LAK run on Ca3Hg3As2Sb (space group P-62m) (remark: doubtful) finished: N(E) within ~0.2 eV of EF = 0.253 states/eV per atom
DFT (PBEsol) run on A15 PtCr3, at 10 GPa finished: N(E) within ~0.2 eV of EF = 1.348 states/eV per atom
PET-MAD-S 1.6 (machine-learned potential) run on CaMg5As4 (space group P-3m1), +2% biaxial strain in the (0001) plane, other dimensions held finished: strain energy Es = 7.840 meV/atom, direction-averaged in-plane stress σip (positive for tension) = 2.701 GPa
PET-OMAD-S (machine-learned potential) run on cubic intermetallic Cu4Al (space group P213, cubic), +1% biaxial strain in the (110) plane finished: volume = 12.2 A^3/atom
SevenNet-l3i5 (machine-learned potential) run on trigonal Sc6AsN5 (space group P31m, trigonal) finished: single-crystal elastic constant C44 = 44.07 GPa, VRH Poisson's ratio = 0.381, longitudinal sound speed in the polycrystalline material = 6.423 km s⁻¹, isotropic aggregate VS = 2.817 km s⁻¹, θD from the mean sound velocity = 375.7 K
HSE12 run on TaPtSi (space group Pnma), +0.75% biaxial strain in the (001) plane finished: volume = 15.1 A^3/atom
GFN1-xTB (tight binding) run on Pd8Ag (space group I4/mmm) finished: volume = 16.2 A^3/atom
r2SCAN meta-GGA run on tetragonal HgMgGe2As4 (space group I-4, tetragonal) finished: calculated bandgap = 0.31 eV
HSE06 hybrid DFT run on triclinic intermetallic Rh4Pt6NiRu (space group P-1, triclinic), on the lattice of Rh4Co6NiRu finished: calculated bandgap = 0.00 eV
rev-vdW-DF2 run on orthorhombic SiP (space group Cmc21) finished: volume = 20.5 A^3/atom [expt.: volume = 20.64 Å³/atom (293 K, diffraction)]
HSE06 hybrid DFT run on rhombohedral intermetallic Hf3Co4Al (space group R-3m, rhombohedral) finished: single-crystal elastic constant C13 = 54.47 GPa, single-crystal elastic constant C33 = 255.0 GPa, single-crystal elastic constant C44 = 85.54 GPa, largest on-site spin moment = 1.521 μB, VRH Poisson's ratio = 0.195, longitudinal sound speed in the polycrystalline material = 4.820 km s⁻¹
PET-OMat-S (machine-learned potential) run on tetragonal K2TeCl4I2 (space group I4/m, tetragonal) (remark: without LO-TO splitting) finished: highest optical phonon frequency at Γ = 253 cm⁻¹
r2SCAN+D3(BJ) run on Hf2Zr2S5Se3 (space group Pm), +4.5% shear strain between [100] and [010] finished: avg. NN distance rNN = 2.563 Å, minimum distance from S to its nearest neighbors = 2.519 Å, d_max from S to its first coordination shell = 2.592 Å
r2SCAN meta-GGA run on KHCl2 (space group R-3m) finished: effective mass of electrons = 0.52 m₀
DFT-LDA run on BeHg3S4 (space group P-43m) finished: hole conductivity effective mass (directional harmonic mean) = 0.847 m₀
DFT (PBEsol) run on cubic intermetallic TiVCo4 (space group F-43m, cubic) finished: magnetic moment = 0.11 μB per atom